First-principles data

Calculations on cubic Pd3Sn7 intermetallic [Im-3m, no. 229] with r2SCAN yield a density of states within about 0.4 eV of the Fermi energy of 0.495 states/eV per atom.
With rev-vdW-DF2, we obtain for Ga4TeS3 [C2/m] (P1 order with 50% unlike pairs) a harmonic average of the effective mass of holes over crystal directions of 0.313 m0 and an energy per atom referenced to the Cm atomic arrangement of -12.08 meV per atom.
Calculations on Co5Al [P-62m] with PET-OMat-S (machine-learned potential) (remark: without LO-TO splitting) yield a highest Γ-point phonon frequency of 347 1/cm.
With PET-OMat-S (machine-learned potential), we obtain for hexagonal Hf3Rh2PdAl3 intermetallic [P-62m, no. 189] (-3% biaxial strain in the (0001) plane) a mean atomic volume of 17.0 Å3/atom.
With evGW0@r²SCAN, we obtain for trigonal Sn2Hf2S7Se [P3m1, no. 156] a theoretical lowest direct band-gap energy E_dir of 2.289 eV.
With r2SCAN, we obtain for orthorhombic Rh3Co4Ti intermetallic [Pmm2, no. 25] (remark: doubtful) a net magnetic moment μ of 0.94 μB/atom.
Calculations on rhombohedral MnTeS2 [R-3m, no. 166] (+2% biaxial strain in the (0001) plane) with PBEsol+DMFT yield a theoretical E_g of 0.00 eV.
Calculations on trigonal Ta2Sn3Te10 (tantalum tin telluride) [P-3m1, no. 164] with HSE06+D3(BJ) (remark: doubtful: it includes the strain energy of another functional's geometry) yield a formation enthalpy of -0.16 eV atom⁻¹.
Calculations on RuPt4NiSi4 [Amm2] (+1% uniaxial strain along [100]) with WC yield a density of states within about 0.2 eV of the Fermi energy of 0.482 states/eV per atom.
Calculations on trigonal barium tetragermanate [P321, no. 150] (+0.8% biaxial strain in the (11-20) plane) with HSE06 yield a theoretical lowest direct band-gap energy E_dir of 5.176 eV.
Calculations on rhombohedral MgLuPd4In2 intermetallic [R-3m, no. 166] with mBEEF (remark: doubtful: it includes the strain energy of another functional's geometry) yield a formation enthalpy of -0.84 eV atom⁻¹.
Calculations on karrooite (magnesium dititanate) [Cmcm, no. 63] (-0.8% biaxial strain in the (010) plane) with GFN1-xTB (tight binding) yield a mean atomic volume of 9.9 Å3/atom. Experiment gives unstrained MgTi2O5 (Cmcm) a volume of 11.37 Å³/atom (diffraction).
With PBEsol, we obtain for orthorhombic Mn2NiAl2B2 (manganese nickel aluminum boride) [Cmmm, no. 65] a density of states within about 0.2 eV of the Fermi energy of 0.491 states/eV per atom, a spin polarisation of the electronic states near the Fermi level of 2.04 % and a maximum atom-resolved spin moment of 0.070 μ_B.
Calculations on CsFe2P2 [I4/mmm] with PBEsol yield a mean atomic volume of 19.7 Å3/atom.
With HSEsol, we obtain for monoclinic PtPd2Se6 (platinum palladium selenide) [C2/m, no. 12] a density of states within about 0.2 eV of the Fermi energy of 0.236 states/eV per atom.
Calculations on ZrSi2 [Cmcm] with MVS yield a reflectance R at λ = 589 nm of 51.74 %, a 589 nm refractive index of 4.094, an extinction coefficient at 589 nm of 2.826, a 193 nm refractive index of 1.910 and an extinction coefficient at 193 nm of 2.809. In the lab, it shows a refractive index of 3.544.